Simulation summary

Within DFT-r2SCAN, In2SnS in I-42d (under biaxial strain of +1.5% in the (001) plane) is found to have a volume per atom of 31.5 Å³/atom.
BeAg2SiTe3S in P1 was studied in DFT-PBEsol, where its volume per atom equals 24.8 Å³/atom.
Within rev-vdW-DF2, BiNSe2F6 in Cmmm (remark: doubtful: two programs disagree under rev-vdW-DF2) is found to have a volume per atom of 18.6 Å³/atom.
Within MACE-MPA-0 (machine-learned potential), Ti2Co4GaAl in P4/mmm is found to have a volume per atom of 12.4 Å³/atom.
Zr6CrAs2 in P-62m (5 GPa) was studied in MS-PBEl, where its volume per atom equals 18.8 Å³/atom.
Sc5SeS4 in R-3m was studied in MS-PBEl, where its volume per atom equals 18.6 Å³/atom.
C6H14N4O4S2 in P-1 was studied in SevenNet-l3i5+D3(BJ) (machine-learned potential) (remark: doubtful: it relaxed to a cell whose proportions differ from the given one's by over 8%), where its volume per atom equals 10.1 Å³/atom. As measured, C6H14N4O4S2 (P-1) has a volume of 10.85 Å³/atom (300 K, diffraction).
Within DFT-r2SCAN, Zn2Al in Immm is found to have a volume per atom of 15.1 Å³/atom.
LaAu4Sn in F-43m was studied in DFT-r2SCAN, where its volume per atom equals 21.6 Å³/atom.
Ag2PdO2 in Immm (-1% biaxial strain in the (010) plane) was studied in DFT-PBEsol, where its volume per atom equals 13.1 Å³/atom. In the lab, unstrained Ag2PdO2 (Immm) shows a volume of 13.56 Å³/atom (diffraction).
Within DFT-PBEsol, silver tantalate in C2/m (1.5 GPa) is found to have a volume per atom of 12.8 Å³/atom. Measurements on AgTaO3 (R3c) at ambient pressure find a volume of 12.10 Å³/atom (diffraction).
Within MACE-MPA-0 (machine-learned potential), NdGeSi in Cmcm is found to have a volume per atom of 23.0 Å³/atom.
TiV2NbO8 in C222 was studied in SOGGA, where its volume per atom equals 11.4 Å³/atom.
Within rVV10, ZrSi3S8 in P2/m is found to have a volume per atom of 19.8 Å³/atom.
rock-salt calcia (uniaxial strain ∥ [110]: -2.4%) was studied in rigid-ion Morse (force field), where its volume per atom equals 13.5 Å³/atom. In the lab, unstrained CaO (Fm-3m) shows a volume of 13.95 Å³/atom (298 K, diffraction).
L12 Pt3In in Pm-3m was studied in DFT-PBEsol, where its volume per atom equals 15.9 Å³/atom. In experiments on Pt3In (Pm-3m), the volume is 15.86 Å³/atom (diffraction).